{"formula": "MgNb2O6", "sg": "P42/mnm", "expt.": "MgNb2O6 (Pbcn): volume = 11.31 Å³/atom (diffraction)", "xc": "r²SCAN+rVV10", "volume [Å³/atom]": 11.3}